Simulation summary

Compound  Space group  System  Method  Result  experiment
Nb4MnMo  P2/m  -  PBEsol  volume 15.9 Å³/atom  -
tetragonal NaAlSi  P4/nmm  -  r2SCAN  volume 20.6 Å³/atom  volume = 21.03 Å³/atom (diffraction)
monoclinic TiIrAu  C2/m  -  r2SCAN  density of states within about 0.2 eV of the Fermi level 0.561 states/eV per atom  -
hexagonal NbMo3C2N2  P-6m2  C_N^{×}, pure-element reservoirs, 32-atom supercell  PBEsol  defect formation energy 1.62 eV  -